PET-OMat-S (machine-learned potential) run on PbSi2 [C2/m, No. 12] finished: average volume per atom = 26.4 Å3/atom
PBE+D3(BJ) run on WReMoNbS8 [Pmm2, No. 25], -1% biaxial strain in the (010) plane finished: average volume per atom = 16.9 Å3/atom
MACE-MPA-0 (machine-learned potential) run on MoNbN2 [P-6m2, No. 187] finished: average volume per atom = 10.6 Å3/atom
PBE run on AlGa2As3 [C222, No. 21] finished: average volume per atom = 23.7 Å3/atom
PET-MAD-S 1.6 (machine-learned potential) run on rhombohedral GeSe, +1% biaxial strain in the (0001) plane (remark: doubtful: it relaxed to a cell whose proportions differ from the given one's by over 8%) finished: average volume per atom = 23.7 Å3/atom; vs experimental value: unstrained GeSe (Pnma): volume 22.91 Å³/atom (diffraction)
MACE-MPA-0 (machine-learned potential) run on wurtzite InSb [P63mc, No. 186], +0.5% biaxial strain in the (11-20) plane finished: average volume per atom = 36.3 Å3/atom; vs experimental value: unstrained InSb (F-43m): volume 34.12 Å³/atom (diffraction)
PET-MAD-S 1.6 (machine-learned potential) run on Pb2ZnTe3 [I-4m2] finished: average volume per atom = 40.0 Å3/atom
PBE run on ordered Cd0.5Hg0.5S0.5Se0.5 [Pmm2, No. 25], +2.4% biaxial strain in the (001) plane finished: average volume per atom = 28.7 Å3/atom
PBE+D3(BJ) run on GaAuBr4 [C2/m, No. 12] finished: average volume per atom = 28.7 Å3/atom
PET-OMAD-S (machine-learned potential) run on Sn3ZrS8 [R-3m, No. 166] finished: average volume per atom = 23.0 Å3/atom
PET-MAD-S 1.6 (machine-learned potential) run on ordered CdS0.6Se0.2Te0.2 [Imm2, No. 44], at 2 GPa finished: average volume per atom = 26.9 Å3/atom
PBEsol run on Hf2ZrGeO8 [P2/m], -1.5% biaxial strain in the (001) plane finished: average volume per atom = 11.6 Å3/atom
AM05 run on ordered In0.2Ga0.8As [Imm2, No. 44], -1% biaxial strain in the (001) plane finished: average volume per atom = 24.1 Å3/atom
PBEsol run on NiSi2 [Fm-3m, No. 225], +3.6% uniaxial strain along [001] finished: average volume per atom = 13.1 Å3/atom; vs experimental value: unstrained NiSi2 (Fm-3m): volume 13.17 Å³/atom (diffraction)
PBEsol run on Ta2O5 [Pmmn, No. 59] finished: average volume per atom = 13.8 Å3/atom; vs experimental value: Ta2O5 (Pmmm): volume 12.73 Å³/atom (diffraction)
LDA run on Na2Cl3 [R-3c, No. 167] finished: average volume per atom = 21.6 Å3/atom
PBEsol run on tetragonal ReCsO4 [I41/amd, No. 141] finished: average volume per atom = 21.3 Å3/atom
RPBE run on NiReSb [F-43m, No. 216] finished: average volume per atom = 17.5 Å3/atom
PBE run on GaInNAs [R3m, No. 160], -3% biaxial strain in the (0001) plane finished: average volume per atom = 18.9 Å3/atom
PBE run on ZnSnSeTe [R3m] (remark: doubtful) finished: average volume per atom = 32.6 Å3/atom
PBE run on ordered Ge0.75Si0.25 [P-4m2, No. 115] finished: average volume per atom = 23.0 Å3/atom
PBE run on PdNi3 [Fm-3m, No. 225], at 4 GPa finished: average volume per atom = 12.0 Å3/atom
PBE run on Al8Ga8Fe7Dy6 [I4/mmm, No. 139] finished: average volume per atom = 16.9 Å3/atom
SevenNet-0 (machine-learned potential) run on TiLaMgO4 [I4mm, No. 107] finished: average volume per atom = 13.0 Å3/atom